With r2SCAN+U, we obtain for Cu₃O₄ in P2₁/c a largest atomic magnetic moment of 0.63 Bohr magnetons, a magnetization of 0.00 T and an energy change from FM to the most stable non-FM ordering of -17 meV per magnetic atom. Calculations on SrZr2NbN5 in C2/m with r²SCAN yield an atomic volume of 13 Å^3/atom. With r²SCAN, we obtain for HfTiReAu in P4/nmm a net magnetization of 0.0 μ_B/atom. With r2SCAN+rVV10, we obtain for NiAuSn₂Bi₄ in C2/m an enthalpy of formation of -0.1 eV atom⁻¹. With PBEsol+Gutzwiller, we obtain for NiPd in R3̄m a quasiparticle mass renormalisation m*/m_DFT within the Gutzwiller approximation (GA) of 1.50, a T-linear electronic heat capacity coefficient per formula unit within the Gutzwiller approximation (GA) of 14.7 mJ/(mol K²) and a Gutzwiller rms local moment √⟨m_z²⟩ at the most magnetic site of 1.20 Bohr magnetons. Calculations on CuAuCrO5 in P-1 with r2SCAN+U yield an enthalpy of formation of -1.0 eV atom⁻¹. Calculations on InNb2O6 in C2/m with r²SCAN yield an enthalpy of formation of -2.5 eV atom⁻¹. Calculations on LaMnCoSn₂ in P4/nmm with r²SCAN yield a largest atomic magnetic moment of 4.16 Bohr magnetons, a magnetization of 0.00 T, a magnitude of the spin polarisation of the Fermi-level density of states of 0.00 % and an energy change from FM to the most stable non-FM ordering of -89 meV per magnetic atom. With HSE, we obtain for SrMgH4 in Cmc21 a computed bandgap of 3.7 eV. Calculations on BaLa5Ga3 in P21/c with r²SCAN yield a net magnetization of 0.2 μ_B/atom. With r²SCAN, we obtain for Ti2Mn3Ga in P63/mmc a modulus of rigidity of 81 GPa and a modulus of elasticity in tension of 183 GPa. Calculations on SiO(SO3) in P3m1 with r2SCAN+rVV10 yield a computed smallest direct band-gap energy Eg,dir of 4.78 eV. With r²SCAN, we obtain for Ti2MnIn in P4/mmm a modulus of rigidity of 52 GPa and a modulus of elasticity in tension of 130 GPa. Experimentally, Ga1.5Fe0.5O3 (alloy, C2/m) has a band gap of 2.78 eV (film, doped, optical transmission). Calculations on FeGa₃O₆ in P6̄m2 with r2SCAN+rVV10 yield a computed bandgap of 1.3 eV. Calculations on a (110)-oriented surface of GeV₂S₄ in Fd3̄m with r²SCAN yield a WF of 5.4 eV. With r2SCAN+U, we obtain for Mn₅CrO₆ in P4₂/mmc a computed smallest direct band-gap energy Eg,dir of 1.43 eV.